Calculated properties

crystal  symmetry  theory  volume [Å³ per atom]  experiment
orthorhombic cobalt orthovanadate  -  r2SCAN+U+rVV10  11  volume = 11.07 Å³/atom (diffraction)
K2OsTaO6  P4/mmm, No. 123  r²SCAN  12  -
FeNiAs  P4/nmm, No. 129  GGA-PBE  13  -
Np2Pt3Si4  Cmcm  r²SCAN  18  -